DFT results

- LiCo4Au2Cd (space group #47): DFT-PBE (remark: doubtful: it includes the strain energy of another functional's geometry) formation energy 0.35 eV atom⁻¹
- Cd4HgSe5 (space group #8): DFT (LDA) (remark: doubtful: it includes the strain energy of another functional's geometry) formation energy -0.45 eV atom⁻¹
- CaPbZrTiO6 (space group #99): DFT-PBEsol formation energy -2.87 eV atom⁻¹
- Ca3PCl3 perovskite: PBEsol+D3(BJ) (remark: doubtful: it includes the strain energy of another functional's geometry) formation energy -2.14 eV atom⁻¹
- La2Sc2Si3 (space group #187): DFT (LDA) formation energy -0.31 eV atom⁻¹
- FePt (space group Pm-3m): vdW-DF-cx (remark: not the ground state; doubtful: it includes the strain energy of another functional's geometry) formation energy -0.03 eV atom⁻¹ [measured: FePt (P4/mmm): formation enthalpy -45.9 kJ/mol, or -0.238 eV per atom (give or take 0.02)]
- InAlN2 (space group Pna21): DFT-PBE formation energy -0.63 eV atom⁻¹
- Pb2SSe (space group C2/c): PET-OMat-S (machine-learned potential) formation energy -0.55 eV atom⁻¹
- HfZrNb2N4 (space group Pmm2): DFT-r2SCAN formation energy -1.62 eV atom⁻¹
- ScGeBi3S7 (space group #156): rev-vdW-DF2 formation energy -0.76 eV atom⁻¹
- RbBa4Sb3O (space group I4/mcm): DFT-r2SCAN (remark: doubtful: it includes the strain energy of another functional's geometry) formation energy -1.52 eV atom⁻¹
- LiHO (space group #26): SevenNet-0 (machine-learned potential) formation energy -1.57 eV atom⁻¹ [measured: LiHO (P4/nmm): formation enthalpy -487.4 kJ/mol (powder, 298.15 K, solution calorimetry in water)]
- Pb4GeSe3Te2 (space group #8): DFT-r2SCAN (remark: doubtful: it includes the strain energy of another functional's geometry) formation energy -0.49 eV atom⁻¹
- Nb2MoSi6 (space group #21): DFT-PBEsol formation energy -0.63 eV atom⁻¹
- Li2TaNbO6 (space group #83): MACE-MPA-0 (machine-learned potential) formation energy -2.66 eV atom⁻¹
- InAl3O6 (space group #8): TPSS (remark: doubtful: it includes the strain energy of another functional's geometry) formation energy -2.68 eV atom⁻¹
- MoNiSi (space group F-43m): DFT-PBEsol formation energy -0.01 eV atom⁻¹
- HfZrSnSe6 (space group #156): PBE+D3(BJ) formation energy -1.01 eV atom⁻¹
- TmFe4As2 (space group #136): DFT-PBE formation energy -0.43 eV atom⁻¹
- Pb2RuSnO6 (space group #123): DFT-PBEsol (remark: doubtful: it includes the strain energy of another functional's geometry) formation energy -1.17 eV atom⁻¹
- Cr3Re3C (space group #227): DFT-PBE formation energy 0.08 eV atom⁻¹
- BaSrPd4As4 (space group #12): DFT-r2SCAN (remark: doubtful: it includes the strain energy of another functional's geometry) formation energy -0.84 eV atom⁻¹
- rock-salt SrO (space group #225): PBE+D3 formation energy -2.80 eV atom⁻¹ [measured: formation enthalpy -589.1 kJ/mol (298 K)]
- RbAgCl2 (space group #164): DFT-PBE (remark: doubtful: it includes the strain energy of another functional's geometry) formation energy -1.16 eV atom⁻¹